{"compound": "As1 Ba1 Fe2 P1", "space_group": "Fmm2, No. 42", "method": "PET-OMat-S (machine-learned potential)", "V/N [A^3/atom]": 19}
{"compound": "SrCO3 (strontium carbonate)", "space_group": "R3m, No. 160", "method": "revTPSS", "V/N [A^3/atom]": 13, "experiment": "SrCO3 (Pnma): volume = 12.76 Å³/atom (diffraction)"}
{"compound": "NbPt3Zn2", "space_group": "P4/mmm", "method": "PET-MAD-S 1.6 (machine-learned potential)", "V/N [A^3/atom]": 15}
{"compound": "Al1 Ga1 N1 P1", "space_group": "P3m1, No. 156", "system": "-1.5% [11-20] uniaxial strain", "method": "optB88-vdW", "V/N [A^3/atom]": 16}
{"compound": "Ag1 Cu1 Pd1 Zn1", "space_group": "P4mm, No. 99", "method": "HSE06", "remark": "doubtful: it relaxed to a cell whose proportions differ from the given one's by over 8%", "V/N [A^3/atom]": 15}
{"compound": "2H delafossite silver aluminum oxide", "system": "+0.75% equibiaxial strain in (11-20)", "method": "r²SCAN", "V/N [A^3/atom]": 11, "experiment": "unstrained AgAlO2 (P63/mmc): volume = 11.09 Å³/atom (diffraction)"}
{"compound": "Cu2 Mg1 Sc1", "space_group": "Immm, No. 71", "method": "PBEsol", "V/N [A^3/atom]": 16}
{"compound": "Cl6 Cs2 Pb1 Zn1", "space_group": "Fm-3m, No. 225", "method": "r2SCAN50", "V/N [A^3/atom]": 30}
{"compound": "Cd1 Hg1 S2", "space_group": "P3m1, No. 156", "system": "superlattice with a 1 + 1 repeat", "method": "PBEsol", "V/N [A^3/atom]": 25}
{"compound": "Cd2 Pb1 S2 Se1", "space_group": "Cmc2_1, No. 36", "method": "r²SCAN", "V/N [A^3/atom]": 29}
{"compound": "Al4 Ga1 In1 Pd4", "space_group": "C2/m, No. 12", "system": "-1% [001] uniaxial strain", "method": "SOGGA", "V/N [A^3/atom]": 16}
{"compound": "Ba2 S2 Se1", "space_group": "Cmc2_1, No. 36", "method": "WC", "V/N [A^3/atom]": 29}
{"compound": "Au2 Mn1", "space_group": "I4/mmm, No. 139", "method": "r2SCAN+rVV10", "V/N [A^3/atom]": 16}
{"compound": "Pb1 Si1 Sn2", "space_group": "P-6m2, No. 187", "system": "-2% [0001] uniaxial strain", "method": "r²SCAN", "V/N [A^3/atom]": 32}
{"compound": "Sc2RuPt", "space_group": "P4/mmm", "system": "+3% biaxial strain in the (100) plane", "method": "HSE06", "V/N [A^3/atom]": 18}
{"compound": "As1 B3 N2", "space_group": "I-4m2, No. 119", "system": "+1.5% [110] uniaxial strain", "method": "PET-MAD-S 1.6 (machine-learned potential)", "V/N [A^3/atom]": 8}
{"compound": "Ag2Li2SrP2", "space_group": "R-3m", "method": "LDA", "V/N [A^3/atom]": 17}
{"compound": "C1 O1 Zr2", "space_group": "R-3m, No. 166", "system": "+1% [0001] uniaxial strain", "method": "LDA", "V/N [A^3/atom]": 12}
{"compound": "TiVInC", "space_group": "P63mc", "method": "PBEsol", "V/N [A^3/atom]": 14}
{"compound": "In2Se (indium(I) selenide)", "space_group": "Cmcm, No. 63", "method": "PET-OMat-S (machine-learned potential)", "V/N [A^3/atom]": 29}
{"compound": "Bi1 Ga1 S4", "space_group": "Cmmm, No. 65", "method": "SevenNet-l3i5 (machine-learned potential)", "V/N [A^3/atom]": 23}
{"compound": "Mg3 Se4 V1", "space_group": "P-43m, No. 215", "method": "r²SCAN", "V/N [A^3/atom]": 28}
{"compound": "Co2GaAl", "space_group": "P4/mmm", "method": "r²SCAN", "V/N [A^3/atom]": 11}
{"compound": "TaMoW6", "space_group": "P4/mmm", "method": "MACE-MPA-0 (machine-learned potential)", "V/N [A^3/atom]": 16}